Calculated properties

Within HSE06, corrected for spin-orbit coupling, orthorhombic Cs₂ZnGe₃Te₈ in P2₁2₁2₁ is found to have a calculated electronic band gap of 1.25 eV. Experimentally, it has a band gap of 1.07 eV (orthorhombic).
Within optB86b-vdW, paraelectric SbSI in Pnma is found to have a calculated electronic band gap of 1.52 eV. In the lab, it shows a band gap of 1.88 eV.